Computed values

* PrY [R3̄m]: r2SCAN (remark: not the ground state) density of states within about 0.2 eV of the Fermi level 3.134 states/eV per atom, mean Fermi velocity 1.298 10⁵ m/s, spin polarisation near the Fermi level 61.34 %, largest spin moment on one atom 2.183 μB
* ReSSe, two-dimensional structure: LDA density of states within about 0.2 eV of the Fermi level 0.535 states/eV per atom
* rock salt HfN: LDA density of states within about 0.2 eV of the Fermi level 0.293 states/eV per atom, mean Fermi velocity 11.22 10⁵ m/s, shear modulus (Hill average) 180.8 GPa, Young's modulus (Hill average) 453.8 GPa, elastic constant C11 692.5 GPa, elastic constant C12 116.5 GPa [measured: shear modulus = 174 GPa (rock salt), Young's modulus = 530 GPa (fcc), C11 = 679 GPa (rock salt), C12 = 119 GPa (295 K, neutron scattering)]
* half-Heusler ErNiSb, -0.75% biaxial strain in the (001) plane: PBEsol (remark: doubtful) density of states within about 0.2 eV of the Fermi level 1.583 states/eV per atom, spin polarisation near the Fermi level -82.74 %
* FeSi [P2₁3], on the lattice of RuSi: PBE density of states within about 0.2 eV of the Fermi level 0.903 states/eV per atom, spin polarisation near the Fermi level -75.86 %, largest spin moment on one atom 1.198 μB
* cubic SrRuO₃: AM05 (remark: not the ground state; doubtful) density of states within about 0.2 eV of the Fermi level 0.557 states/eV per atom, spin polarisation near the Fermi level 7.99 %, largest spin moment on one atom 0.946 μB [measured: SrRuO3 (perovskite, Pnma): ordered moment = 1.4 μB (for Ru, neutron diffraction)]
* Nb₆AlBi [Pm3̄]: optB88-vdW density of states within about 0.2 eV of the Fermi level 1.286 states/eV per atom
* FeTe, two-dimensional structure: r2SCAN (remark: doubtful) density of states within about 0.2 eV of the Fermi level 0.497 states/eV per atom, spin polarisation near the Fermi level 25.58 %